| Compound | Symmetry | Case | Theory | Result | experiment |
|---|---|---|---|---|---|
| Sn3PtS6Se2 | P3m1 | -2.4% uniaxial strain along [11-20] | r2SCAN+D3(BJ) | lattice constant a 3.664 Å; lattice constant c 23.70 Å; density 5.518 g/cm³; mean distance to the nearest neighbour 2.531 Å; shortest distance from Sn to its first shell of neighbours 2.548 Å; longest distance from Sn to its first shell of neighbours 2.670 Å | - |
| MgTiZn | P4/nmm, tetragonal | - | r²SCAN | density 4.352 g/cm³; mean distance to the nearest neighbour 2.746 Å; lattice constant a 3.182 Å; lattice constant c 10.37 Å; mean distance from the Ti site to its 13 nearest neighbours 2.919 Å | - |
| A15 V3Ir | - | applied [001]–[110] shear of +2.25% | r²SCAN | lowest optical phonon at the zone centre (negative if imaginary) 136.9 cm⁻¹ | - |
| Ir4As4TeSe3 | R3, rhombohedral | - | LDA | mean electronic relative permittivity 18.49; long-wavelength refractive index (mean over directions) 4.300 | - |
| V2In | I4/mmm, tetragonal | - | HSE06 | lowest optical phonon at the zone centre (negative if imaginary) 164.6 cm⁻¹ | - |
| Y3Zr | Pmm2, orthorhombic | - | PBEsol | density of states within about 0.2 eV of the Fermi level 1.694 states/eV per atom; mean Fermi velocity 2.167 10⁵ m/s; Drude plasma energy (mean over directions) 3.470 eV; resistivity times mean free path, ρλ (mean over directions) 12.54 10⁻¹⁶ Ω m² | - |
| CaNiRuSi2 | I-4m2, tetragonal | - | r²SCAN | density of states within about 0.2 eV of the Fermi level 0.338 states/eV per atom | - |
| Rb2TlPO4 | I-42m, tetragonal | - | r²SCAN | lowest optical phonon at the zone centre (negative if imaginary) -60.30 cm⁻¹ | - |
| Rb2Cs2OBr2 | I4/mmm, tetragonal | - | HSE06 | density 3.484 g/cm³; mean distance to the nearest neighbour 2.971 Å; lattice constant a 5.796 Å; mean distance from the Cs site to its 2 nearest neighbours 2.898 Å | - |
| Cu2VTeS3 | Cm, monoclinic | - | HSE06+D3(BJ) | calculated band gap 0.00 eV | - |
| MgCdZn3Se5 | R3m, rhombohedral | keeping the MgCdZn3S5 lattice | PBEsol | lowest optical phonon at the zone centre (negative if imaginary) -25.00 cm⁻¹; mean electronic relative permittivity 6.742; long-wavelength refractive index (mean over directions) 2.597; birefringence (extraordinary less ordinary index) -0.017 | - |
| SiO2 | Ibam, orthorhombic | (010)-plane biaxial strain: -3.6% | rev-vdW-DF2 | calculated smallest direct gap 5.801 eV | unstrained SiO2 (P42/mnm): optical gap = 8.75 eV (single crystal, 290 K, optical absorption threshold) |
| CaCdAsH | P63mc, hexagonal | +0.5% axial strain in the [11-20] direction | optB88-vdW | volume 20.7 Å³ per atom | - |
| Zr2MgIn | I4/mmm | - | r²SCAN | density of states within about 0.2 eV of the Fermi level 0.860 states/eV per atom; mean Fermi velocity 3.955 10⁵ m/s; Drude plasma energy (mean over directions) 4.143 eV; Drude plasma energy (in the basal plane) 4.618 eV; Drude plasma energy (along c) 2.974 eV; resistivity times mean free path, ρλ (mean over directions) 12.64 10⁻¹⁶ Ω m² | - |
| Ga4AlAs5 | R3m | - | PBEsol | lowest optical phonon at the zone centre (negative if imaginary) 42.84 cm⁻¹ | - |
| Ti2NbAl9 | Fmmm, orthorhombic | - | PET-MAD-S 1.6 (machine-learned potential) | formation energy -0.45 eV per atom | - |